Calculated properties

r²SCAN+SOC gives TiPt<sub>3</sub>Au<sub>2</sub> [Cmmm] a volume per atom of 15.8 Å^3/atom. HISS gives Ba2MnP2O8 [C2/m] (+0.8% biaxial strain in the (001) plane) a volume per atom of 16.5 Å^3/atom. In experiments on unstrained Ba2MnP2O8 (P21/c), the volume is 14.89 Å³/atom (diffraction). HSE06 predicts that SnHg<sub>3</sub>S<sub>4</sub> [P-43m] ((001) biaxial strain, ε = +1%) has a volume per atom of 27.9 Å^3/atom. r²SCAN+SOC predicts that Ti<sub>4</sub>ZnSiC<sub>2</sub> [P-6m2] has a volume per atom of 13.3 Å^3/atom. r²SCAN predicts that Ag [I4/mmm] has a volume per atom of 17.4 Å^3/atom. Measurements on Ag (Fm-3m) find a volume of 16.87 Å³/atom (diffraction). PBEsol predicts that W<sub>4</sub>CuAgGa<sub>2</sub> [Pm] has a volume per atom of 15.3 Å^3/atom. rev-vdW-DF2 gives B<sub>4</sub>N<sub>2</sub>PSb [Cm] ((100) biaxial strain, ε = -3%) a volume per atom of 11.0 Å^3/atom. HSE06 gives Y<sub>2</sub>Ir<sub>6</sub>B [Fm-3m] ((001) biaxial strain, ε = +2%) a volume per atom of 15.5 Å^3/atom. MACE-MPA-0 (machine-learned potential) gives PuO [R-3m] (remark: doubtful) a volume per atom of 15.3 Å^3/atom. vdW-DF-cx predicts that CoSn [Pm-3m] has a volume per atom of 15.0 Å^3/atom. LAK gives NaIn2I3 [Immm] a volume per atom of 42.4 Å^3/atom. r²SCAN predicts that Ni4AuIn [C2/m] has a volume per atom of 13.1 Å^3/atom.